Computed values

According to SevenNet-l3i5+D3(BJ) (machine-learned potential), CdMgO6Zn4 (space group Cm, no. 8) (uniaxial [010] strain of -1.6%) has an energy relative to the unstrained cell of 1.011 meV/atom and a uniaxial stress, positive in tension of -1.589 GPa. According to rVV10, PbSb2Si (space group R3m, no. 160) (P = 2 GPa) has a density of states within about 0.2 eV of the Fermi level of 0.383 states/eV per atom. At the Tersoff (force field) level, GeSi (space group Pmma, no. 51) (uniaxial [001] strain of +3.6%) shows an energy relative to the unstrained cell of 8.907 meV/atom and a uniaxial stress, positive in tension of 3.763 GPa. At the PET-OMat-S (machine-learned potential) level, MoO12W3 (space group P4, no. 75) (-1% biaxial strain parallel to (100)) shows a volume of 14.0 Å³ per atom. At the r²SCAN level, Pb2BiTaO6 (space group P4/mmm) shows a density of 9.832 g/cm³, a mean distance to the nearest neighbour of 2.226 Å, a lattice constant a of 4.230 Å, a lattice constant c of 8.496 Å and a mean distance from the Pb site to its 12 nearest neighbours of 2.999 Å. According to PET-OMat-S (machine-learned potential), Al2NP (space group P3m1) has a formation energy of -0.71 eV per atom. At the GFN1-xTB (tight binding) level, STi (space group P-6m2, no. 187) (uniaxial [0001] strain of -1%) shows a density of states within about 0.2 eV of the Fermi level of 2.062 states/eV per atom, a mean Fermi velocity of 0.607 10⁵ m/s, an energy relative to the unstrained cell of 0.973 meV/atom and a uniaxial stress, positive in tension of -1.298 GPa. At the rev-vdW-DF2 level, Sb2SnTe4 (space group R-3m, no. 166) (uniaxial [11-20] strain of -2.4%) (remark: doubtful: the gap is so narrow that the bands may be crossed or inverted) shows a calculated smallest direct gap of 0.063 eV. At the GGA-PBEsol level, AlAsIrPt (space group Pmn2_1, no. 31) (with the lattice vectors of PtNiAlAs) shows a density of states within about 0.2 eV of the Fermi level of 0.266 states/eV per atom. According to DFT-LDA, K2CdSe2O6 (space group R-3m) (remark: without LO-TO splitting) has a highest zone-center phonon frequency of 816 cm⁻¹. According to GGA-PBEsol, CsF2Rb (space group P4/mmm, no. 123) has a mean electron effective mass of 0.42 electron masses. According to PBE+D3(BJ), Cl4Hf (space group P2/c, no. 13) (uniaxial [100] strain of -1%) has a lattice constant a of 6.243 Å, a lattice constant b of 7.412 Å, a lattice constant c of 6.168 Å, a density of 3.916 g/cm³, a mean distance to the nearest neighbour of 2.375 Å and a shortest distance from Cl to its first shell of neighbours of 2.308 Å. As measured, Cl4Hf (P2/c) has a = 6.327, b = 7.377, c = 6.2 Å (diffraction, on the paper's own axes). As measured, unstrained Cl4Hf (P2/c) has a density of 3.9 g/cm³.